Compound  Space group  Case  Theory  Remark  Result  measured
GaMg2Pd3  P-3m1  -  PBEsol  -  computed band gap Eg 0.00 eV  -
InSn  I41/amd  -  r2SCAN  -  lattice parameter a 4.916 Å; lattice parameter c 8.884 Å; crystal density 7.225 g/cm3; mean distance to the closest neighbouring atom 3.313 Å  -
GaPt5  P-1  -  HSEsol  -  near-Fermi-level density of states (DOS, window half-width ≈ 0.4 eV) 0.622 states/eV per atom  -
sinoite (disilicon dinitride oxide)  -  +3% biaxial strain in the (001) plane  PET-OMAD-S (machine-learned potential)  -  strain energy 23.26 meV per atom; average in-plane stress (σxx + σyy)/2 (tensile > 0) 10.29 GPa  -
LiNa2S3SbSe  Cm  -  r²SCAN+SOC  -  atomic volume 23.8 Å3/atom  -
ordered Ti0.5Hf0.5S2  P-6m2  -  rVV10  without LO-TO splitting  highest-frequency Γ mode without LO–TO splitting 370 cm^-1  -
In2Ga4P3Sb3  P3m1  -  PET-OMat-S (machine-learned potential)  -  Hill shear modulus 30.07 GPa; E_Hill 75.53 GPa; C11 96.97 GPa; C12 31.93 GPa; C13 24.57 GPa; C33 108.2 GPa  -
AsCuGeP  R3m  -  PET-OMat-S (machine-learned potential)  -  Hill shear modulus 25.41 GPa; E_Hill 68.12 GPa; C11 111.8 GPa; C12 65.02 GPa; C13 40.45 GPa; C33 124.4 GPa  -
antimony sulfobromide (SbSBr)  C2/m  at 8 GPa  vdW-DF2  -  computed lowest direct band-gap energy E_dir 1.336 eV  SbSBr (Pnma) at ambient pressure: optical gap 2.2 eV (approximate, light absorption)
AsBGa3PSb2  Pm  -  HSE06  -  formation energy -0.11 eV/atom  -
GaInPoSe2  Cc  -  r2SCAN  without LO-TO splitting  highest-frequency Γ mode without LO–TO splitting 258 cm^-1  -
n = 2 Ruddlesden–Popper O7Sr3Ti2  -  -  PBEsol  -  atomic volume 12.7 Å3/atom  volume 12.92 Å³/atom (diffraction)